Simulation summary

Formula; Space group; Case; Method; Computed bandgap energy [eV]; experiment
zinc-blende ZnS; No. 216; +2% [111] uniaxial strain; GW (G0W0 from PBE); 3.23; unstrained ZnS (zinc blende, F-43m): band gap 3.68 eV (direct, bulk)
AuInO2; No. 194; uniaxial [11-20] strain of +2.4%, laterally clamped; PBEsol; 0.00; -
In2Ga2As3P; P3m1; +2% biaxial strain in the (10-10) plane; revPBE; 0.00; -
Ge2SiN4; Cc; -4.5% biaxial strain in the (010) plane, other dimensions held; PBE0@PBE; 5.31; -
MgCdZnTe3; No. 156; -; GW (G0W0 from PBE); 1.71; -
ordered Sn0.25Ge0.25Si0.5O2; No. 6; -; r2SCAN; 2.71; -
Hf2AlC MAX phase; P63/mmc; -; rev-vdW-DF2; 0.00; -
ordered Cd0.5Hg0.5S0.5Te0.5; No. 156; -0.5% [0001] uniaxial strain; PBE0; 0.49; -
AuAlSn2O6; No. 25; at p = 5 GPa; rVV10; 0.00; -
ReMoTe4; No. 6; -; rVV10; 0.00; -
CsCl-type CsAu; Pm-3m; -2.4% uniaxial strain along [001]; HSE06@PBE; 1.20; unstrained CsAu (Pm-3m): optical gap 2.6 eV (optical absorption)
Ge2SbAlTe5; No. 156; ordered P3m1 structure with 10% unlike-atom pairs; LDA; 0.00; -
AlN; No. 194; -; PBEsol; 4.66; AlN (phase not stated): band gap 6.2 eV (extrapolated to 0 K, Varshni fit)
FeCoPt; No. 156; lattice fixed to that of FeCoNi; LDA; 0.00; -
VCoSi; F-43m; -2% biaxial strain in the (001) plane; r2SCAN; 0.66; -
KCu3O2; No. 166; -; r2SCAN+D4; 1.57; -